Calculated properties

Calculations on the copper gallium telluride CuGa2Te4 (No. 121) (orthorhombic Fmm2 starting geometry) with PET-OMAD-S (machine-learned potential) (remark: without LO-TO splitting) yield a top optical phonon of 224 cm-1.

Calculations on Ta2Nb2Cr6CoNi (No. 10) with GGA-PBEsol yield a density of states within about 0.4 eV of the Fermi level of 1.252 states/eV per atom.

Calculations on intermetallic SrAg3Al2 (No. 191) with MACE-MPA-0 (machine-learned potential) yield an energy of formation of -0.24 eV/atom.

With r2SCAN meta-GGA, we obtain for Th4N2As2SO (C222) a volume of 21.4 Å³/atom.

With r2SCAN-L, we obtain for the lead sulfide PbS (No. 38) a volume of 30.7 Å³/atom. As measured, PbS (Fm-3m) has a volume of 25.98 Å³/atom (200 K, diffraction).

With HSE06 hybrid DFT, we obtain for intermetallic ScAgCu4 (No. 216) a volume of 14.4 Å³/atom.

Calculations on intermetallic Co3NiCu2 (No. 99) with r2SCAN meta-GGA yield a lattice constant a of 2.473 Å, a lattice constant c of 10.83 Å, a density of 9.089 g/cm³ and a mean distance to the nearest neighbour of 2.467 Å.

With HSE06+BSE, we obtain for As2O3 (No. 160) (under uniaxial strain of -2% in the [1-100] direction) a binding energy of the lowest direct exciton of 0.666 eV, an energy of the lowest bright exciton of 4.054 eV and a refractive index at 589 nm with excitons of 2.013. In the lab, unstrained As2O3 (claudetite) shows a refractive index of 1.92 (at 589 nm, anisotropic crystal).

Calculations on the indium gallium cadmium oxide InGaCdO4 (No. 160) with DFT-LDA (remark: doubtful: it includes the strain energy of another functional's geometry) yield an energy of formation of -1.71 eV/atom.

Calculations on Ta2Sn2S7Se (No. 156) with TM yield a density of states within about 0.4 eV of the Fermi level of 0.311 states/eV per atom.

With HSE06 hybrid DFT, we obtain for PuIn3 (P4/mmm) (+2.4% biaxial strain in the (001) plane) (remark: not the ground state) a net moment of 0.00 μB/atom.

With HSE06 hybrid DFT, we obtain for the francium platinum hydride Fr2PtH4 (No. 139) a theoretical band gap of 3.20 eV.